Calculated properties

Formula; Symmetry; Case; Functional; Remark; Result; measured
Ti3Cu4; I4/mmm; -; r²SCAN; -; "density of states within about 0.2 eV of the Fermi level 0.395 states/eV per atom; spin polarisation near the Fermi level -6.93 %; largest spin moment on one atom 0.405 μB"; ordered moment 0.17 μB (single crystal, for Ti, 5 K, single-crystal neutron diffraction)
tetragonal Nb-Pt compound NbPt₃; #139; +2.4% biaxial strain in the (001) plane, other dimensions held; r²SCAN; doubtful: the average over energy may be far from the value at the Fermi level itself, and can even change the other way; density of states within about 0.2 eV of the Fermi level 0.479 states/eV per atom; -
hexagonal titanium palladium germanide (TiPdGe); #189; +1.6% uniaxial strain along [0001]; PBEsol; -; "density of states within about 0.2 eV of the Fermi level 0.570 states/eV per atom; energy relative to the unstrained cell 1.565 meV/atom; uniaxial stress, positive in tension 1.832 GPa"; -
orthorhombic Ba-Mg-Hg compound BaMg₅Hg₂; #71; -; r²SCAN; -; density of states within about 0.2 eV of the Fermi level 0.495 states/eV per atom; -